Q: What does HSE06+D3(BJ) give for ZrTe2S6 (space group C2/m) (-3% biaxial strain in the (001) plane)?
A: The volume per atom is 21.9 Å3/atom.

Q: What does PET-OMat-S (machine-learned potential) give for NbMo<sub>3</sub>V<sub>8</sub> (space group P-4m2)?
A: The volume per atom is 14.6 Å3/atom.

Task: estimate the DFT-PBEsol result for CsKCaBrI3 (space group Imm2).
Answer: volume per atom 44.3 Å3/atom

Q: What does DFT-PBEsol give for L12 Ag3Mg (space group Pm-3m)?
A: The volume per atom is 17.0 Å3/atom.
As measured, Ag3Mg (Pm-3m) has a volume of 17.34 Å³/atom (diffraction).

Q: What does DFT-HSE06 give for Sr2Au2AsPO8 (space group Amm2)?
A: The volume per atom is 14.8 Å3/atom.

Task: estimate the MACE-MPA-0 (machine-learned potential) result for BaBi2ZrO6 (space group R-3).
Answer: volume per atom 18.1 Å3/atom

Q: What does PET-OMAD-S (machine-learned potential) give for AlP (space group I4mm)?
A: The volume per atom is 17.4 Å3/atom.

Task: estimate the DFT (LDA) result for GaAl4N5 (space group I-4) (at 10 GPa).
Answer: volume per atom 10.0 Å3/atom

Q: What does rSCAN give for stishovite (SiO<sub>2</sub>)?
A: The volume per atom is 7.8 Å3/atom.
As measured, it has a volume of 7.75 Å³/atom (diffraction).

Q: What does HSE06+D3 give for Mg<sub>2</sub>AsPSe<sub>6</sub> (space group R3)?
A: The volume per atom is 24.8 Å3/atom.

Q: What does SG4 give for CdTiTa (space group P4/nmm)?
A: The volume per atom is 18.2 Å3/atom.

Task: estimate the PET-OMat-S (machine-learned potential) result for Ti<sub>3</sub>Co<sub>2</sub>Ni<sub>3</sub> (space group P-62m).
Answer: volume per atom 12.8 Å3/atom

Task: estimate the DFT-PBEsol result for LiIn<sub>2</sub>BiI<sub>6</sub> (space group R3).
Answer: volume per atom 42.8 Å3/atom

Task: estimate the DFT-PBEsol result for Au<sub>2</sub>HgSnSeTe<sub>3</sub> (space group Cm).
Answer: volume per atom 31.1 Å3/atom

Task: estimate the MEAM (force field) result for AlN (space group Fm-3m) ((001) in-plane biaxial strain of -3.6%).
Answer: volume per atom 8.2 Å3/atom
In experiments on unstrained AlN (P63mc), the volume is 10.43 Å³/atom (diffraction).

Q: What does AM05 give for wurtzite MgS (space group P63mc)?
A: The volume per atom is 23.3 Å3/atom.
Experimentally, MgS (Fm-3m) has a volume of 17.61 Å³/atom (diffraction).

Q: What does DFT (LDA) give for CrNi<sub>4</sub> (space group I4/m)?
A: The volume per atom is 10.1 Å3/atom.

Q: What does PBEsol+U give for Y<sub>2</sub>CuZnP<sub>2</sub>O<sub>2</sub> (space group P-4m2)?
A: The volume per atom is 15.2 Å3/atom.

Q: What does vdW-DF-cx give for SbLaO<sub>3</sub> (space group R3m)?
A: The volume per atom is 20.7 Å3/atom.

Q: What does DFT-r2SCAN give for Mg<sub>2</sub>ZnO<sub>3</sub> (space group P-3m1)?
A: The volume per atom is 9.4 Å3/atom.

Task: estimate the HISS result for AlB<sub>2</sub> (space group P6/mmm).
Answer: volume per atom 8.3 Å3/atom

Q: What does DFT-HSE06 give for ordered LaZn<sub>1.5</sub>Hg<sub>1.5</sub>Si (space group C2)?
A: The volume per atom is 21.1 Å3/atom.

Q: What does BEEF-vdW give for Li<sub>2</sub>AgCu<sub>2</sub> (space group I4/mmm)?
A: The volume per atom is 14.2 Å3/atom.

Task: estimate the r2SCAN+D3(BJ) result for wurtzite CdTe.
Answer: volume per atom 34.3 Å3/atom
In experiments on CdTe (F-43m), the volume is 34.01 Å³/atom (diffraction).